Computed values

ZnO in Pbca | r2SCAN+D4 | volume: 12.3 Å³/atom; vs measured: ZnO (P63mc): volume = 11.90 Å³/atom (298 K, diffraction)
Ti4WRh3 in P4/mmm | PET-MAD-S 1.6 (machine-learned potential) | volume: 15.1 Å³/atom
TiNbCAs in P-3m1, trigonal | r2SCAN+D3(BJ)-ATM | volume: 13.7 Å³/atom
Nb2O2F3 in C2/c, monoclinic | r2SCAN+rVV10 | volume: 12.7 Å³/atom; vs measured: volume = 12.79 Å³/atom (296 K, diffraction)
Ba3In2O5Se in P4/mmm | HSE06 | volume: 18.9 Å³/atom
Co2Ni2Cu3 in R-3m, rhombohedral | r2SCAN | volume: 11.0 Å³/atom
LaAu2ZnGa2 in P-3m1, trigonal | PBEsol | volume: 19.4 Å³/atom
ordered Zn0.5Cd0.5Se2 in P2_1/c, monoclinic | MACE-MPA-0 (machine-learned potential) | volume: 23.8 Å³/atom
PtSeO3 in P21/m | rev-vdW-DF2 | volume: 14.8 Å³/atom
CrPt3 in P6_3/mmc, hexagonal | PBEsol | volume: 14.4 Å³/atom; vs measured: CrPt3 (Pm-3m): volume = 14.52 Å³/atom (diffraction)
Sc3Pt2Ga in Immm, orthorhombic | MACE-MPA-0 (machine-learned potential) | volume: 19.0 Å³/atom
Fe3Co2Pt4Ni in Pmm2, orthorhombic | MACE-MPA-0 (machine-learned potential) | volume: 13.4 Å³/atom
Cr6PdRh in Pm-3, cubic | PET-OMat-S (machine-learned potential) | volume: 12.5 Å³/atom
ordered Ba0.5Sr0.5Cd1.5Hg0.5 in R3m, rhombohedral | PBEsol | volume: 27.6 Å³/atom
Ir2Co5 in C2/m, monoclinic | PBEsol | volume: 11.2 Å³/atom
Ni2ZrGe2 in P4/nmm | r2SCAN | volume: 14.6 Å³/atom
CaMg4Ge3 in P4/mmm, tetragonal | MACE-MPA-0 (machine-learned potential) | volume: 22.2 Å³/atom
Ti3Pd4In2 in P-3m1 | r2SCAN+D3(BJ) | volume: 16.2 Å³/atom
HfTaPt2Si2 in Pmn2_1, orthorhombic | r2SCAN | volume: 15.5 Å³/atom
Cs2I3BrF2 in I4mm | r2SCAN | volume: 38.0 Å³/atom
ordered Cd0.2Hg0.2Mg0.3Zn0.3Se in Pm, monoclinic | PET-OMAD-S (machine-learned potential) | volume: 25.9 Å³/atom
Zr2MoGe2 in P4/mbm | MACE-MPA-0 (machine-learned potential) | volume: 18.0 Å³/atom
Ba2TiRuO6 in Fm-3m, cubic | HSE06 | volume: 12.6 Å³/atom
ordered InSe0.5S0.5 in Pmn2_1, orthorhombic | r2SCAN+D3(BJ)-ATM+SOC | volume: 28.2 Å³/atom